titanium orthosilicate (P2, no. 3) was studied in WC, where its theoretical Eg equals 3.87 eV. Within GGA-PBE, La2AgZnSb4 (P-4m2) is found to have a theoretical Eg of 0.00 eV. Within LDA, CoPtNi2Si4 (Pm, no. 6) (ε_biax = +1.2% in the (001) plane) is found to have a theoretical Eg of 0.00 eV. CaZn3O4 (Amm2, no. 38) (ε_biax = -2% in the (010) plane) was studied in mBJ, where its theoretical Eg equals 3.16 eV. Within HSE06, Li2SnMoO6 (R-3, no. 148) (ε_biax = -3% in the (0001) plane) is found to have a theoretical Eg of 3.77 eV. Mg2PCl (R3m, no. 160) was studied in HSE06, where its theoretical Eg equals 1.00 eV. Within GGA-PBEsol, Ba2ZnSb2 (Ibam, no. 72) (under biaxial strain of +1% in the (001) plane, other dimensions fixed) is found to have a theoretical Eg of 0.32 eV. Within r²SCANh, betaII-trilithium vanadate ([010] axis strained by +1.6%, remaining dimensions unchanged) is found to have a theoretical Eg of 5.15 eV. Measurements on unstrained Li3VO4 (Pmn21) find an optical gap of 3.87 eV (single crystal, UV-visible transmission edge). Ca2SbF (R-3m, no. 166) was studied in HSE06@PBE, where its theoretical Eg equals 1.43 eV. CoNiGeSi (P21, no. 4) (ε_biax = -1.5% in the (010) plane) was studied in LDA, where its theoretical Eg equals 0.00 eV. Within B3LYP, ScAlIn2O6 (R3) (+2.4% biaxial strain in the (10-10) plane, other dimensions held) is found to have a theoretical Eg of 4.27 eV. Within GW (G0W0@PBE), zirconium orthogermanate (Cmmm, no. 65) is found to have a theoretical Eg of 2.62 eV. Rb2Pd3Se4 (Fddd, no. 70) was studied in GGA-PBEsol, where its theoretical Eg equals 0.85 eV. Li6CdO4 (P42/nmc, no. 137) (in the Li6ZnO4 lattice) was studied in LDA+U, where its theoretical Eg equals 3.04 eV. zinc-blende SiGe (F-43m, no. 216) (at 4 GPa) was studied in GGA-PBE, where its theoretical Eg equals 0.46 eV. Measurements on Si0.5Ge0.5 (alloy, amorphous) find an optical gap of 1.45 eV (film, hydrogenated a-Si,Ge:H, about 50 at.% Ge, glow discharge, Tauc plot). Within HSE06@PBE, cadmium metastannate (Cm, no. 8) is found to have a theoretical Eg of 1.65 eV. As measured, CdSnO3 (perovskite) has a band gap of 3.0 eV. manganese aluminum (Pm-3m, no. 221) (+1.5% shear, axes [110] and [001]) was studied in GGA-PBE, where its theoretical Eg equals 0.00 eV. Within LDA, Mn3PtAu2Sb3 (P3m1) (on the lattice of Mn3PtNi2Sb3) is found to have a theoretical Eg of 0.00 eV. GaSe (P-6m2) was studied in GGA-PBE, where its theoretical Eg equals 0.78 eV. In the lab, it shows a band gap of 2.0 eV (300 K). Within GW (G0W0@PBE), Ge2Si (I-4m2, no. 119) (ε_biax = +2% in the (110) plane) is found to have a theoretical Eg of 0.64 eV. A sheet of WSSe was studied in GGA-PBE, where its theoretical Eg equals 1.82 eV. Within HSEsol, calcite-type aluminium orthoborate is found to have a theoretical Eg of 7.74 eV. Within HSE06@PBE, defect chalcopyrite mercury selenogallate (ε_biax = -2% in the (110) plane) is found to have a theoretical Eg of 1.71 eV. Experimentally, unstrained HgGa2Se4 (I-4) has a band gap of 1.95 eV. Within HSE06@PBE, scheelite-type SrMoO4 (I41/a) (+3% uniaxial strain along [001], other dimensions held) is found to have a theoretical Eg of 5.55 eV.